Calculations on A15 triniobium aluminide [#223] with HSE yield a calculated band gap of 0.00 eV. In experiments on it, the band gap is 0 eV (a metal, no gap).

With TM, we obtain for HfZrI4Cl2 [#5] a calculated band gap of 0.00 eV.

With BEEF-vdW, we obtain for Ir3Cu2(10-11) [#166] (6.9 Å film) a calculated band gap of 0.00 eV.

With HSE, we obtain for CsAgS3 [#15] a calculated band gap of 2.21 eV.

With HSE12s, we obtain for MgZr3(001) [#59] (11.0 Å film) a calculated band gap of 0.00 eV.

Calculations on CaPtP(11-20) [#194] (4.0 Å film) with GGA-PBEsol yield a calculated band gap of 0.00 eV.

Calculations on the (100) surface of NaSr3Sb2H [Immm] (11.8 Å film) with HISS yield a calculated band gap of 0.00 eV.

Calculations on L12 YPd3(111) (7.0 Å film) with LDA yield a calculated band gap of 0.00 eV. Experiment gives bulk YPd3 (Pm-3m) a band gap of 0 eV (a metal, no gap).

Calculations on Be2HgZnTe4(11-20) [#156] (6.3 Å film) with r²SCAN yield a calculated band gap of 2.01 eV.

With GGA-PBEsol, we obtain for MgAu2ZnAl(11-20) [#156] (8.9 Å film) a calculated band gap of 0.00 eV.

With HISS, we obtain for the (100) surface of Rh5Ge2Si [Pbam] (5.4 Å film) a calculated band gap of 0.00 eV.

With r2SCAN+rVV10, we obtain for ZrCuGa(110) [#216] (10.5 Å film) a calculated band gap of 0.00 eV.

With HSE, we obtain for MgBi2(001) [#12] (8.6 Å film) a calculated band gap of 0.00 eV.

Calculations on Fe4Zn3 [#139] with r²SCAN yield a calculated band gap of 0.00 eV.

With r2SCAN+SOC, we obtain for Pt4Sn(110) [#87] (8.9 Å film) a calculated band gap of 0.00 eV.

Calculations on a (100) slab of LaZnGa3 (about 9 Å thick, with In for the outermost Ga) with AM05 yield a calculated band gap of 0.00 eV.

With HSEsol, we obtain for WCrFeAl(110) [#216] (6.2 Å film) a calculated band gap of 0.00 eV.

Calculations on CaAu2Al(100) [#62] (7.5 Å film) with LDA yield a calculated band gap of 0.00 eV.

Calculations on beta-strontium carbodiimide(11-20) (5.9 Å film) with N12-SX yield a calculated band gap of 2.92 eV.

With HSE, we obtain for WSnS3Te(110) [#44] (10.5 Å film) a calculated band gap of 0.00 eV.

With HSE, we obtain for the (11-20) surface of CsICl6 [R-3m] (20.0 Å film) a calculated band gap of 3.07 eV.

With HSE, we obtain for K3Na3As2PH3 [#146] a calculated band gap of 1.54 eV.

With HSE, we obtain for Mg3Y3Ir2Au(10-10) [#189] (19.1 Å film) a calculated band gap of 0.00 eV.

Calculations on the (110) surface of BaCuSn [C2/m] (16.6 Å film) with optPBE-vdW yield a calculated band gap of 0.00 eV.